First-principles data

monoclinic Cr2NbSe6 (space group C2/m), neutral point defect B_{i}, 27-atom host supercell
functional: HSE06
total spin moment per cell: 16.25 μ_B
largest on-site spin moment: 3.085 μ_B

Ta4GaB (space group P4/mcc)
functional: PET-MAD-S 1.6 (machine-learned potential)
bulk elastic modulus: 149 GPa

TiMoC (space group I41md)
functional: LDA
remark: doubtful: it includes the strain energy of another functional's geometry
E_form: -0.43 eV per atom

monoclinic AgMoZr6 (100) surface (space group C2/m), 4.7 Å thick
functional: LDA
remark: doubtful: it includes the strain energy of another functional's geometry
surface energy σ: 1.71 J/m2

rhombohedral CoNi5Pt (11-20) surface (space group R3m), 3.8 Å thick
functional: PBEsol
net magnetization: 0.87 μB per atom

L12 TiCo3 (space group Pm-3m), Re substituting for Co, 16.7% Re
functional: N12
D(E) averaged from about 0.4 eV below to about 0.4 eV above EF: 1.266 states/eV per atom
total spin moment per cell: 0.000 μ_B
largest on-site spin moment: 0.000 μ_B

L12 CuPd3 (111) surface, 11.0 Å thick
functional: r2SCAN
mean nearest-neighbour (NN) spacing: 2.681 Å
slab thickness between the outermost nuclei: 8.847 Å
minimum nearest-neighbour distance: 2.661 Å

tetragonal Pd2Y3Zn (space group P4/mmm), point defect Co_{Pd}, 1 out of 8
functional: PBEsol
D(E) averaged from about 0.4 eV below to about 0.4 eV above EF: 0.707 states/eV per atom

orthorhombic Ag2AlCu2Ti (space group Amm2)
functional: LAK
D(E) averaged from about 0.4 eV below to about 0.4 eV above EF: 0.359 states/eV per atom

tetragonal AgEuFSe (101) surface (space group P4/nmm), 11.1 Å thick
functional: HISS
remark: doubtful: it includes the strain energy of another functional's geometry
surface energy σ: 0.62 J/m2

tetragonal La2MgSi2 (space group P4/mbm), point defect Ba_{La}, 1 out of 12
functional: LDA
D(E) averaged from about 0.4 eV below to about 0.4 eV above EF: 0.506 states/eV per atom

Sr2CuCrO3S (space group P4/nmm), Ni substituting for Cu, 25% Ni
functional: PBEsol+DMFT
largest lasting magnetic moment of any d shell in the paramagnetic regime: 2.886 μ_B
largest instantaneous d-shell moment m_inst: 3.038 μ_B

tetragonal AgScTe2 (001) surface (space group P-42_1m), 13.7 Å thick
functional: PBEsol
E_vac − E_VBM: 5.05 eV

tetragonal Ag6Co2TiZr7 (space group I4mm)
functional: MACE-MPA-0 (machine-learned potential)
E_form: -0.08 eV per atom

tetragonal In6LaNi4 (001) surface (space group I-42m), 14.2 Å thick
functional: BEEF-vdW
workfunction: 4.43 eV

tetragonal Pb2SeTe (space group P4/nmm)
functional: PET-OMat-S (machine-learned potential)
E_form: -0.47 eV per atom

rhombohedral AsBi2Se (11-20) surface (space group R-3m), 10.2 Å thick
functional: MACE-MPA-0 (machine-learned potential)
surface energy σ: 0.28 J/m2

monoclinic BaBi2CaLi2 (space group C2/m)
functional: LC-ωPBE
bulk elastic modulus: 36 GPa

tetragonal AuC2K (110) surface (space group P4/mmm), 6.0 Å thick
functional: HSE06
E_vac − E_VBM: 5.64 eV

CoRh2Se6, slab cut parallel to the (100) plane, slab thickness of about 9 Å, indexed in the ordered cell, Se atoms nearest the surface replaced with S
functional: optB88-vdW
remark: doubtful: the average over energy may be far from the value at the Fermi level itself, and can even change the other way
D(E) averaged from about 0.2 eV below to about 0.2 eV above EF: 0.745 states/eV per atom

Ca2AgZn4Ge3 (space group P-4m2), neutral Ge vacancy (4-fold site), 30-atom cell, from the pure elements
functional: PBEsol
remark: doubtful: the cell's symmetry or starting geometry may have kept it from a lower structure
E_f: 1.93 eV

monoclinic Hg3Se4Zn (space group Cm)
functional: HSE06
calculated E_gap: 0.34 eV

2H-Si (10-11) surface, 4.4 Å slab, dangling bonds saturated with H
functional: r2SCAN
E_vac − E_CBM: 3.29 eV

L21 Co2FeSi
functional: r2SCAN
D(E) averaged from about 0.4 eV below to about 0.4 eV above EF: 0.210 states/eV per atom
spin polarization near the Fermi level: 25.29 %
largest on-site spin moment: 3.186 μ_B
experiment: ordered moment 2.6 μB (L2_1 full Heusler, for Fe, 300 K, XMCD at L2)